Simulation summary

crystal, symmetry, system, functional, remark, result, measured
(100) tetragonal Pt4Pd4Bi surface, "I4/mmm, no. 139", film thickness 4.2 Å, r2SCAN+SOC, doubtful: it includes the strain energy of another functional's geometry, surface energy 1.75 J/m², -
trigonal GaAl3Sb4, "P3m1, no. 156", "Cd dopant on a Ga site (Cd_Ga), 1 out of 4", HSE06 hybrid DFT, -, calculated widest gap near the Fermi level 0.920 eV; calculated gap between filled and empty levels 0.000 eV, -
RhNi3, I4/mmm, "(100) surface, 7.1 Å film", HSE06 hybrid DFT, "doubtful: the cells may be in different spin or electronic states, so their differences needn't come from the stated change", net magnetic moment 0.99 μB per atom, -
LaYCu4Si4, Cmmm, -, r2SCAN meta-GGA, -, bulk modulus 119 GPa, -
cubic Rh3Ga, "Pm-3m, no. 221", -, r2SCAN+SOC, -, density of states within about 0.2 eV of the Fermi level 1.021 states/eV per atom; mean Fermi velocity 2.998 10⁵ m/s, -
(010) orthorhombic EuIrSn2 surface, "Cmcm, no. 63", film thickness 11.0 Å, HSE06 hybrid DFT, doubtful: it includes the strain energy of another functional's geometry, surface energy 0.70 J/m², -
Sn2Ge3SeTe4, Cm, "neutral Te vacancy (site 3 of 4), 30-atom cell, from the pure elements", r2SCAN+rVV10, -, formation energy 2.27 eV, -
tetragonal Y7TaIr6Au2, "I4mm, no. 107", small pair separation, r2SCAN+SOC, -, density of states within about 0.4 eV of the Fermi level 0.541 states/eV per atom, -
tetragonal Zr2Au2In, "P4_2/mnm, no. 136", -, r2SCAN meta-GGA, -, density of states within about 0.4 eV of the Fermi level 0.561 states/eV per atom; shear modulus (Hill average) 59.97 GPa; Young's modulus (Hill average) 156.9 GPa; elastic constant C11 197.6 GPa; elastic constant C12 100.8 GPa; elastic constant C13 102.1 GPa, -
HfS2 (hafnium disulfide), -, freestanding sheet, PBE0@PBE, -, electron affinity 4.38 eV, -
(110) orthorhombic MoPd2Ge3 surface, "Pmc2_1, no. 26", film thickness 10.0 Å, PET-OMat-S (machine-learned potential), -, surface energy 1.24 J/m², -
(110) tetragonal YScRuAg surface, "P4mm, no. 99", film thickness 7.0 Å, HSE06 hybrid DFT, doubtful: it includes the strain energy of another functional's geometry, surface energy 1.42 J/m², -
monoclinic CsPdBr3, "C2/m, no. 12", -, r2SCAN+SOC, -, calculated smallest direct gap 1.537 eV, -
orthorhombic Zr5Pt, "Cmmm, no. 65", -, r2SCAN meta-GGA, -, density of states within about 0.4 eV of the Fermi level 1.046 states/eV per atom, -
H-type La2Si2O7, P-1, "neutral Si vacancy (site 1 of 4), 44-atom cell, from the pure elements", PET-OMat-S (machine-learned potential), -, formation energy 11.11 eV, -
GeBi2Te4, R-3m, "S substituting for Te (3-fold site), 1 in 16", HSE06 hybrid DFT, -, calculated widest gap near the Fermi level 1.080 eV; calculated gap between filled and empty levels 1.080 eV, undoped GeBi2Te4 (R-3m): band gap 0.18 eV
A15 Nb3Pt, -, "Cu dopant on a Pt site (Cu_Pt), 1 out of 8", DFT (PBEsol), -, substitution energy 1.82 eV, -
Tl2PbI4, C2/m, -, DFT (PBEsol), -, lowest optical phonon at the zone centre (negative if imaginary) 23.28 cm⁻¹, -
monoclinic Au6Ag15Zn10Ni2, "C2/m, no. 12", intermediate pair, PET-OMAD-S (machine-learned potential), -, interaction energy of the pair (negative for attraction) -0.032 eV, -
(010) monoclinic LuYO4 surface, "Cm, no. 8", film thickness 3.6 Å, r2SCAN+D3(BJ)-ATM, -, surface energy 1.50 J/m², -
hexagonal MgPd2Ga, "P6_3/mmc, no. 194", "Ge dopant on a Ga site (Ge_Ga), 1 out of 8", AM05, -, density of states within about 0.4 eV of the Fermi level 0.392 states/eV per atom, -
triclinic Ga2PSb, "P1, no. 1", "In dopant on a Ga site (In_Ga) (site 4 of 6), 1 out of 12", DD-RSH-CAM, -, calculated widest gap near the Fermi level 0.624 eV; calculated gap between filled and empty levels 0.624 eV, -
trigonal Sc2InAl3N6, "P-3m1, no. 164", "Ge dopant on an Al site (Ge_Al) (site 2 of 2), 1 out of 12", PET-OMAD-S (machine-learned potential), -, substitution energy 2.94 eV, -
orthorhombic RuGa2, "Fddd, no. 70", "Re dopant on a Ru site (Re_Ru), 1 out of 16", r2SCAN meta-GGA, -, calculated widest gap near the Fermi level 0.296 eV; calculated gap between filled and empty levels 0.000 eV, "undoped RuGa2 (Fddd): band gap 0.36 eV (polycrystal, 95% dense, Arrhenius fit of resistivity above 500 K)"